DFT results

[MACE-MPA-0 (machine-learned potential)] Mg4S2SeTe [I-42m] (remark: without LO-TO splitting): highest phonon wavenumber at q = 0 (without LO–TO splitting) = 288 cm⁻¹
[r²SCAN] CdP2 [Pna21]: mean atomic volume = 23.4 Å3/atom [measured: volume = 23.07 Å³/atom (diffraction)]
[GGA-PBEsol] Ti5Ru3 [P4/mmm]: mean atomic volume = 14.6 Å3/atom
[optB86b-vdW] NbTaMo4 [P3m1]: mean atomic volume = 16.3 Å3/atom
[HSE] FeS [P63/mmc]: lowest ω_opt(Γ) (< 0 if imaginary) = 162.6 cm⁻¹
[HSE06+D3(BJ)] PtHf2Te6 [P-3m1]: mean atomic volume = 26.6 Å3/atom
[GGA-PBEsol] Cu2LuLaO2Se2 [P4mm] (remark: without LO-TO splitting): highest phonon wavenumber at q = 0 (without LO–TO splitting) = 489 cm⁻¹
[r²SCAN] RhCoBaGe2 [I-4m2]: unit-cell edge length a = 4.088 Å, cell parameter along the c axis = 12.31 Å, ρ = 7.171 g/cm^3, mean NN distance = 2.589 Å
[r²SCAN] Zn5S3TeSe [P1]: static dielectric constant ε0 = 9.4
[GGA-PBEsol] Li4Rb2KCsTe4 [I4mm] (remark: without LO-TO splitting): highest phonon wavenumber at q = 0 (without LO–TO splitting) = 320 cm⁻¹
[GGA-PBEsol] Rh2SrSiAs [I4mm]: resistivity ρ at 300 K = 34.8 uOhm cm
[HSE] Al3In2As4Sb [Cm]: mean atomic volume = 26.1 Å3/atom